Calculated properties

| Crystal | Space group | Case | Theory | Remark | Effective mass of electrons [m_e] | experiment |
|---|---|---|---|---|---|---|
| Li2CaPbCl6 | R3 | - | r2SCAN+D3(BJ) | - | 1.16 | - |
| β-Y2NCl3 | C2/m | [010] axis strained by +2.4%, remaining dimensions unchanged | r2SCAN meta-GGA | - | 1.44 | - |
| LiCuZnHfS4 | P222 | +2% uniaxial strain along [010] | TPSS | - | 0.51 | - |
| hexagonal zinc(II) sulfide | - | - | DFT (PBEsol) | - | 0.17 | electron mass 0.28 m_e (experimental value quoted from Madelung's 1992 compilation) |
| Cu2GaInO4 | P-3m1 | - | LDA+U | - | 0.41 | - |
| C16H12N2O8PtS4 | P-1 | under 6 GPa pressure | rVV10 | - | 1.07 | - |
| CdInGaGeN4 | I-4 | - | LAK | - | 0.14 | - |
| Ag3CuY4Te8 | P-4 | - | r2SCAN meta-GGA | - | 1.05 | - |
| C30H18 | P21/c | - | MS1 | doubtful | 2.67 | - |
| wurtzite-derived beryllium silicon nitride | - | (010) plane strained biaxially by -1.5%, remaining dimensions unchanged | DFT-LDA | - | 0.46 | - |
| CsGaTe2 | Ama2 | +2.25% shear strain between [100] and [001] | optB88-vdW | - | 0.75 | - |
| Ba2GaO3Br | P4/nmm | with the lattice vectors of Ba2InO3Br | MS1 | - | 0.34 | - |